When Cs2 O2 S1 Si1 (space group C2/m) is calculated with hybrid DFT (HSE06), the calculated band gap is 4.76 eV.
When CaAlSiH (space group P3m1) is calculated with the Wannier-Mott model (on r2SCAN's masses and permittivity) (remark: by the Wannier-Mott model), the calculated exciton binding energy included in the optical gap is 0.02 eV.
We ran DFT (r2SCAN) on C2 Ti1 V2 (space group R3̄m) and found that its shear modulus μ is 140 GPa and its elastic modulus (E) is 351 GPa.
We ran HSEsol on HfMoSb4 (space group Cm) and found that its mean atomic volume is 22.1 Å³/atom.
When Hg5 Sr1 (space group C2/m) is calculated with DFT (r2SCAN), the E_form is -0.34 eV atom⁻¹.
When double perovskite barium yttrium ruthenate is calculated with DFT (r2SCAN), the density is 6.39 g cm⁻³, the energy relative to the most stable decomposition products is -70 meV atom⁻¹ and the energy of cohesion is 5.91 eV atom⁻¹.
We ran r2SCAN+DMFT at 600 K with a fixed double counting, paramagnetic on B2 Ca1 Co1 Ru2 (space group Cmmm) (double counting: fixed, kelvin: 600) and found that its PM-state E_gap (DMFT) is 0.0 eV.
When β-brass (CuZn) is calculated with DFT (r2SCAN), the mean atomic volume is 12.4 Å³/atom. In the lab, it shows a volume of 12.77 Å³/atom (diffraction).